First-principles data

[r2SCAN] monoclinic Sc5Se6 (No. 12): density = 4.82 g cm⁻³, energy relative to competing phases = 21 meV per atom, cohesive energy (E_coh) = 5.13 eV/atom, density of states at the Fermi level = 0.38 per eV per atom
[r2SCAN] trigonal Ti6ON(11-22) slab (No. 163): workfunction = 3.97 eV
[r2SCAN+U] monoclinic Li2Ni2GaAlO6 (No. 5): largest atom-resolved magnetic moment = 1.68 μB, spontaneous magnetization = 0.00 T, lowest energy among non-FM spin configurations, referenced to FM = -42 meV per magnetic atom
[r2SCAN] NbMnPd6 (P4/mmm): fraction of the positive contribution to thermal expansion canceled by modes with negative Grüneisen parameters at 300 K (r2SCAN) = 0.00 %, orientationally averaged coefficient of linear thermal expansion αL at 300 K from fully quasiharmonic r²SCAN calculations = 12.2 ×10⁻⁶ K⁻¹
[r2SCAN] tetragonal LaY2Mg2 (No. 139) (remark: the magnetic order is undecided): largest atom-resolved magnetic moment = 0.23 μB, spontaneous magnetization = 0.05 T, absolute spin polarisation at the Fermi level = 7 %
[r2SCAN] hexagonal Nd5Co21B4 (No. 191) (remark: 4f moments left out; the magnetic order is undecided): largest atom-resolved magnetic moment = 1.92 μB, spontaneous magnetization = 0.76 T, absolute spin polarisation at the Fermi level = 59 % [observed: saturation moment per atom 1.037 μB (saturation magnetization)]
[r2SCAN] orthorhombic CoGe2 (No. 64): bulk modulus B = 145 GPa
[HSE06] orthorhombic Cd4ZnS5 (No. 36): computed minimum direct band gap = 2.37 eV
[rev-vdW-DF2] rhombohedral SnSb2Te4 (No. 166): computed minimum direct band gap = 0.07 eV
[r2SCAN] monoclinic Hf5ZrC4 (No. 12): total magnetic moment per atom = 0.00 μB/atom
[HSE06+D3] tetragonal CuCdAuSiTe4 (No. 82): computed minimum direct band gap = 1.08 eV, density = 6.76 g cm⁻³, energy relative to competing phases = 29 meV per atom
[r2SCAN] rhombohedral Zr8C4N (No. 166), spin-orbit: if heavy: phonon-limited resistivity at 300 K along the most conductive direction (r2SCAN, with any spin-orbit correction) = 31.12 μΩ·cm, resistivity anisotropy ρ_max/ρ_min (r2SCAN, with any spin-orbit correction) = 2.16, electron-phonon resistivity at 77 K in the Ziman approximation = 3.22 μΩ·cm, relative increase in electron-phonon resistivity with temperature at 300 K in r²SCAN (spin-orbit correction included, if any) = 0.439 % per K, Drude momentum relaxation time of electrons at 300 K in r2SCAN, with any spin-orbit coupling correction included = 22.1 fs, Drude plasma energy at the r2SCAN level, with any correction for the spin-orbit interaction = 2.42 eV
[PBEsol] hexagonal Zr5Sb3S(21-32) slab (No. 193): workfunction = 3.87 eV
[r2SCAN] monoclinic Ca2AlTaO6(11-1) slab (No. 14): surface energy γ = 1.48 J/m²
[HSE06] rhombohedral Ba4SrO5 (No. 166): computed bandgap energy = 3.50 eV
[r2SCAN+U] orthorhombic InMoO4 (No. 65) (remark: without scattering by spins): a-axis lattice thermal conductivity κ_lat at 300 K (r2SCAN+U, phonon BTE) = 14.23 W m⁻¹ K⁻¹, b-axis κL at 300 K from the phonon BTE with r2SCAN+U = 9.80 W m⁻¹ K⁻¹, κL along c at 300 K (r2SCAN+U, phonon BTE) = 27.57 W m⁻¹ K⁻¹, phonon thermal conductivity κph in the direction where it is highest, from the Boltzmann equation with r2SCAN+U at 300 K = 27.57 W m⁻¹ K⁻¹, average κL at 300 K without isotope scattering (r2SCAN+U, phonon BTE) = 17.37 W m⁻¹ K⁻¹
[r2SCAN] pre-perovskite PbTiO3: volume = 14.7 A^3/atom [observed: volume 14.65 Å³/atom (293 K, diffraction)]
[r2SCAN+rVV10] PuBi2 (Cmcm), (021) surface: surface energy γ = 0.71 J/m²
[r2SCAN] tetragonal Zr5Ge4 (No. 92): bulk modulus B = 132 GPa
[r2SCAN+rVV10] tetragonal MgCd3Se4 (No. 121): modulus of elasticity in shear = 15 GPa, E = 41 GPa
[r2SCAN+rVV10] rhombohedral InSbTe3 (No. 160): modulus of elasticity in shear = 11 GPa, E = 29 GPa
[Meep, on r2SCAN] orthorhombic Y12Cu5Sn (No. 71): contrast for dense lines and spaces on the mask = 94.6 %, two-pitch best-focus delta of the mask = 12.3 nm
[PBEsol, with HSE06's band energies] chalcopyrite BeSnP2: product of the hole mobility and the 3/2 power of the relative DOS effective mass = 130 cm²/(V s), hole mobility perpendicular to the c axis in a tetragonal, trigonal or hexagonal crystal = 450 cm²/(V s)
[HSE06] Ca2GaIrO6 (P21/c): computed bandgap energy = 1.45 eV